- monoclinic Ge2Sn3C3 (Pm), +1.5% axial strain in the [100] direction: PET-OMAD-S (machine-learned potential) cell volume per atom 18 Å³/atom
- cubic CuHf3 (Pm-3m): r2SCAN cell volume per atom 19 Å³/atom
- monoclinic Ni2Pt5Co2Pd (P2/m), +2% axial strain in the [100] direction: EAM (force field) cell volume per atom 13 Å³/atom
- tetragonal AlBaTe2F (P4/mmm): PBEsol cell volume per atom 25 Å³/atom
- monoclinic Ni2Mn (P21/m), +3% axial strain in the [100] direction: PBEsol cell volume per atom 11 Å³/atom
- trigonal GaPdNb6 (P-3): r2SCAN cell volume per atom 17 Å³/atom
- orthorhombic CuAu2 (Cmcm): r2SCAN cell volume per atom 16 Å³/atom
- cubic MoTi (Fd-3m): r2SCAN cell volume per atom 16 Å³/atom
- rhombohedral titanium (R-3m), +1.6% axial strain in the [1-100] direction: PET-OMAD-S (machine-learned potential) cell volume per atom 17 Å³/atom; vs observed: unstrained Ti (P63/mmc): volume 17.66 Å³/atom (diffraction)
- UBC (Cmcm), +1.6% biaxial strain in the (001) plane: PBEsol cell volume per atom 12 Å³/atom
- WTiS4 (P-6m2): rev-vdW-DF2 cell volume per atom 18 Å³/atom
- orthorhombic PbPt10Ge (Pmmm): PBEsol cell volume per atom 16 Å³/atom
- Fe2Mn (Cmcm): PET-OMat-S (machine-learned potential) cell volume per atom 11 Å³/atom
- triclinic MgZnSe2 (P1): PBEsol cell volume per atom 24 Å³/atom
- WTiS2Se2 (P-6m2), +1.2% biaxial strain in the (0001) plane: GFN1-xTB (tight binding) (remark: doubtful: it relaxed to a cell whose proportions differ from the given one's by over 8%) cell volume per atom 18 Å³/atom
- orthorhombic carbon ditelluride (Cmce): r2SCAN+D3(BJ) (remark: doubtful: two programs disagree under rev-vdW-DF2) cell volume per atom 34 Å³/atom